DFT results

[HSE06@PBE] orthorhombic lithium orthogermanate (Cmcm), neutral O monovacancy (site 2 of 2), 36-atom supercell: theoretical widest gap near the Fermi level = 4.404 eV, theoretical gap between filled and empty levels = 4.404 eV
[rSCAN] anatase HfO2 (I41/amd), neutral O vacancy, 30-atom cell: theoretical widest gap near the Fermi level = 3.164 eV, theoretical gap between filled and empty levels = 1.753 eV [experimental value: undoped HfO2 (phase not stated): band gap 5.9 eV]
[PBEsol] tetragonal SiS2 (I-42d), neutral S-on-Si antisite, 24-atom cell (remark: doubtful): theoretical widest gap near the Fermi level = 1.523 eV, theoretical gap between filled and empty levels = 1.523 eV
[HSE06@PBE] monoclinic Ga5Al2PAs6 (Cm): theoretical widest gap near the Fermi level = 1.647 eV, theoretical gap between filled and empty levels = 1.647 eV
[PBE] cubic Ti4Co4SbAs3 (P-43m): theoretical widest gap near the Fermi level = 1.202 eV, theoretical gap between filled and empty levels = 1.202 eV
[r2SCAN] MoSSe (P-3m1): theoretical widest gap near the Fermi level = 0.680 eV, theoretical gap between filled and empty levels = 0.680 eV [experimental value: MoSSe (Janus 1H monolayer, P3m1): optical gap 1.75 eV (monolayer, 77 K, photoluminescence)]
[r2SCAN] cubic barium metastannate: theoretical widest gap near the Fermi level = 1.424 eV, theoretical gap between filled and empty levels = 1.424 eV [experimental value: band gap 3.2 eV (perovskite)]
[PBE0@PBE] orthorhombic SiGe (Imm2), C substituting for Ge, -1.2% (110) epitaxial strain, dopant fraction 1/16: theoretical widest gap near the Fermi level = 1.497 eV, theoretical gap between filled and empty levels = 1.497 eV [experimental value: Si0.5Ge0.5 (alloy, amorphous): optical gap 1.45 eV (film, hydrogenated a-Si,Ge:H, about 50 at.% Ge, glow discharge, Tauc plot)]
[HSE06@PBE] monoclinic Sn4Ge4Se7Te (Pm), neutral Se monovacancy (site 7 of 7), 32-atom supercell: theoretical widest gap near the Fermi level = 1.095 eV, theoretical gap between filled and empty levels = 1.095 eV
[WC] stishovite (SiO2) (P42/mnm): theoretical widest gap near the Fermi level = 5.128 eV, theoretical gap between filled and empty levels = 5.128 eV [experimental value: optical gap 8.75 eV (single crystal, 290 K, optical absorption threshold)]
[AM05] rhombohedral Al4C3 (R-3m), P substituting for C (5-fold site), under +1.5% of biaxial strain in the (0001) plane, 1 in 12: theoretical widest gap near the Fermi level = 1.026 eV, theoretical gap between filled and empty levels = 0.000 eV [experimental value: undoped Al4C3 (R-3m): band gap 2.0 eV (approximate value)]
[PBE] tetragonal Ge5SiN8 (I-4), Al substituting for Ge (site 1 of 2), 1 in every 10 substituted: theoretical widest gap near the Fermi level = 2.338 eV, theoretical gap between filled and empty levels = 0.000 eV
[PBE] tetragonal LiCuIn2Se4 (I-4), Ti substituting for In (site 1 of 2), 25% Ti doping: theoretical widest gap near the Fermi level = 0.710 eV, theoretical gap between filled and empty levels = 0.000 eV [experimental value: undoped LiCuIn2Se4 (alloy, I-42d): band gap 1.5 eV]
[RPBE] SnGeSi14 (P-42m), As substituting for Si (site 5 of 5), 1 in 28: theoretical widest gap near the Fermi level = 0.351 eV, theoretical gap between filled and empty levels = 0.000 eV
[HSEsol] orthorhombic WMo3S8 (Pmm2): theoretical widest gap near the Fermi level = 1.272 eV, theoretical gap between filled and empty levels = 1.272 eV
[RPBE] Mo3Se2S4, neutral Se vacancy in a sheet, 36-atom cell: theoretical widest gap near the Fermi level = 1.049 eV, theoretical gap between filled and empty levels = 1.049 eV
[PBE0] LiSrSbS3 (P21/c): theoretical widest gap near the Fermi level = 3.090 eV, theoretical gap between filled and empty levels = 3.090 eV
[PBE] trigonal BeZnO2 (P3m1), Sb substituting for Zn (site 1 of 3), 1 in every 12 substituted: theoretical widest gap near the Fermi level = 1.355 eV, theoretical gap between filled and empty levels = 0.000 eV
[PBE] LiNbO3-type lithium metatantalate, Ru substituting for Ta, 1 in every 8 substituted: theoretical widest gap near the Fermi level = 1.119 eV, theoretical gap between filled and empty levels = 0.760 eV [experimental value: undoped LiTaO3 (R3c): band gap 4.6 eV]
[LDA] trigonal Sn2SSe3 (P3m1): theoretical widest gap near the Fermi level = 0.491 eV, theoretical gap between filled and empty levels = 0.491 eV
[HSE06] cubic Al3InSb4 (P-43m), As substituting for Sb, 1 in every 16 substituted: theoretical widest gap near the Fermi level = 1.589 eV, theoretical gap between filled and empty levels = 1.589 eV
[AM05] diamond cubic elemental silicon, substitutional P, 3.12% P doping: theoretical widest gap near the Fermi level = 0.486 eV, theoretical gap between filled and empty levels = 0.000 eV [experimental value: undoped Si (diamond cubic, Fd-3m): band gap 1.12 eV (300 K, absorptance spectroscopy with Tauc analysis)]
[HSE06@PBE] tetragonal GeC3 (P-4m2), neutral Ge monovacancy, 32-atom supercell: theoretical widest gap near the Fermi level = 2.425 eV, theoretical gap between filled and empty levels = 2.425 eV
[HSE06] monoclinic YScTa2O8 (P2): theoretical widest gap near the Fermi level = 5.841 eV, theoretical gap between filled and empty levels = 5.841 eV
[PBE0@PBE] SnGe3S2Se2 (Pm), neutral Ge-on-S antisite (next to 1 Ge and 2 Sn), 32-atom cell (remark: doubtful): theoretical widest gap near the Fermi level = 1.012 eV
[LDA] rhombohedral In2GaAlP4 (R3m): theoretical widest gap near the Fermi level = 0.600 eV, theoretical gap between filled and empty levels = 0.600 eV [experimental value: Al0.25Ga0.25In0.5P (alloy, F-43m): band gap 2.25 eV (disordered alloy, at direct-indirect crossover composition)]
[r2SCAN] Sn2Si3Ge5 (Cm), neutral Ge-on-Si antisite (site 1 of 2), 30-atom cell: theoretical widest gap near the Fermi level = 0.304 eV, theoretical gap between filled and empty levels = 0.304 eV
[rev-vdW-DF2] trigonal WMoSSe3 (P3m1): theoretical widest gap near the Fermi level = 0.575 eV, theoretical gap between filled and empty levels = 0.575 eV
[LAK] Cs2SrV4O12 (P4/mmm): theoretical widest gap near the Fermi level = 3.030 eV, theoretical gap between filled and empty levels = 3.030 eV
[PBE0] trigonal Al3PAs2 (P3m1), Te substituting for P, +1.2% biaxial strain in the (0001) plane (cubic {111}), 1 in 4 substituted: theoretical widest gap near the Fermi level = 1.486 eV, theoretical gap between filled and empty levels = 0.000 eV
[LDA] beta-trigermanium tetranitride (P63/m), O substituting for N (site 2 of 2), 1 in every 16 substituted: theoretical widest gap near the Fermi level = 1.603 eV, theoretical gap between filled and empty levels = 0.000 eV
[revTPSS] beta-K2Hg3Ge2S8: theoretical widest gap near the Fermi level = 1.680 eV, theoretical gap between filled and empty levels = 1.680 eV [experimental value: band gap 2.7 eV]